Simulation summary

Task: estimate the r²SCAN result for a two-dimensional crystal of ordered In0.5Ga0.5Se.
Answer: in-plane ⟨Y2D⟩ 62.80 N/m

Task: estimate the GGA-PBEsol result for 4H-Ag in P63/mmc (started as P63/mmc) (remark: doubtful).
Answer: average band velocity magnitude at EF 13.68 10⁵ m/s

Task: estimate the r²SCAN result for TiRuCoNi in #216.
Answer: density of electronic states g(E) within roughly 0.2 eV on either side of the Fermi level 0.405 states/eV per atom, average band velocity magnitude at EF 2.239 10⁵ m/s, spin polarization around the Fermi energy -52.94 % and largest single-site spin moment (m_max) 2.040 μ_B

Task: estimate the GGA-PBE result for fluorite-type PtAl2 in Fm-3m (+1% biaxial strain in the (001) plane).
Answer: density of electronic states g(E) within roughly 0.2 eV on either side of the Fermi level 0.401 states/eV per atom, average band velocity magnitude at EF 9.789 10⁵ m/s, strain energy 1.488 meV atom⁻¹ and mean in-plane normal stress in the tension-positive convention 1.427 GPa

Task: estimate the GGA-PBEsol result for InCuO in #67 (at 5 GPa).
Answer: computed band-gap energy 0.0 eV

Experimentally, unstrained BAs (cubic, F-43m) has a band gap of 1.81 eV.
Task: estimate the HSE06@PBE result for wurtzite BAs (+2.4% biaxial strain in the (0001) plane).
Answer: computed band-gap energy 1.7 eV

Task: estimate the GGA-PBEsol result for TiCoGeSi3 in #5.
Answer: volume per atom 13 Å^3/atom

Task: estimate the SevenNet-l3i5 (machine-learned potential) result for InGaS3 in #155 (+0.8% biaxial strain in the (0001) plane).
Answer: strain energy 1.304 meV atom⁻¹ and mean in-plane normal stress in the tension-positive convention 1.230 GPa

Task: estimate the MACE-MPA-0 (machine-learned potential) result for Hg6S2Se3Te in #156.
Answer: volume per atom 31 Å^3/atom

In experiments on unstrained GeS0.5Se0.5 (alloy, Pnma), the smallest direct gap is 1.38 eV (polarised absorption and photoreflectance).
Q: What does PBE0@PBE give for ordered GeS0.5Se0.5 in #31 (-0.8% biaxial strain in the (010) plane)?
A: The computed smallest valence-to-conduction band gap at the same k-point is 2.244 eV.

Q: What does GGA-PBE give for NiCr2Se4 in #227 (-1.5% uniaxial strain along [001]) (remark: doubtful)?
A: The crystallographic density Dx is 5.838 g/cc, the mean distance to the closest neighbouring atom is 2.380 Å, the shortest center-to-vertex distance in the Ni coordination polyhedron is 2.328 Å, the distance from nickel to the furthest atom in its first coordination sphere is 2.328 Å and the average transverse strain is 0.577 %.

Q: What does TPSS give for PbSiGe2 in #25 (+0.8% uniaxial strain along [100])?
A: The density of electronic states g(E) within roughly 0.2 eV on either side of the Fermi level is 0.067 states/eV per atom.

Q: What does GGA-PBEsol give for PtNiSi2 in Pmn21 (-3% uniaxial strain along [010])?
A: The lattice parameter a is 3.551 Å, the lattice constant b is 5.180 Å, the lattice parameter c is 5.792 Å, the crystallographic density Dx is 9.663 g/cc, the mean distance to the closest neighbouring atom is 2.344 Å and the shortest center-to-vertex distance in the Ni coordination polyhedron is 2.356 Å.

Task: estimate the PBE+D3(BJ) result for GaB5N4P2 in #38 (at 2 GPa).
Answer: lattice parameter a 6.383 Å, lattice constant b 2.815 Å, lattice parameter c 15.13 Å, crystallographic density Dx 2.954 g/cc, mean distance to the closest neighbouring atom 1.557 Å and shortest center-to-vertex distance in the N coordination polyhedron 1.381 Å

Q: What does r²SCAN give for Pb8S2Se3Te3 in #25 (remark: doubtful: it includes the strain energy of another functional's geometry)?
A: The ΔEf is -0.6 eV atom⁻¹.

Q: What does GGA-PBE give for LaCuZr2O6 in #123?
A: The ΔEf is -2.7 eV atom⁻¹.

Task: estimate the GGA-PBEsol result for InBSb2 in P3m1 (+0.8% biaxial strain in the (11-20) plane).
Answer: strain perpendicular to the (11-20) plane -0.892 %

Q: What does r²SCAN give for H-phase Ti2AlC?
A: The density of electronic states g(E) within roughly 0.2 eV on either side of the Fermi level is 0.329 states/eV per atom.

Measurements on Ga0.25Al0.75N (alloy, wurtzite, P63mc) find a band gap of 5.25 eV (film, 300 K, deep-UV photoluminescence).
Task: estimate the GGA-PBEsol result for ordered Ga0.25Al0.75N in #215 (-1% biaxial strain in the (001) plane).
Answer: computed band-gap energy 3.2 eV

Task: estimate the GGA-PBE result for ZrNbN2 in #141.
Answer: crystallographic density Dx 7.701 g/cc, mean distance to the closest neighbouring atom 2.241 Å, lattice parameter a 4.510 Å, lattice parameter c 8.996 Å and mean bond length between the Zr site and its 6 nearest neighbours 2.257 Å

Q: What does GGA-PBE give for FeRuCo3Ni3 in #115?
A: The volume per atom is 11 Å^3/atom.

When GaS (P63/mmc) is measured, the volume is 21.57 Å³/atom (diffraction).
Q: What does PBE+D3 give for beta-GaS in P63/mmc?
A: The volume per atom is 22 Å^3/atom.

Task: estimate the r²SCAN result for K2GeBr6 in #128 (on the lattice of K2SnBr6) (remark: doubtful).
Answer: directional harmonic mean hole mass ⟨1/mh*⟩⁻¹ 1.385 m_0

Experimentally, InN (wurtzite, P63mc) has a bulk modulus of 125.5 GPa (fitted with unusually high pressure derivative 12.7, angle-dispersive X-ray diffraction).
Q: What does PET-OMat-S+D3(BJ) (machine-learned potential) give for InN in #216?
A: The compression modulus is 126 GPa.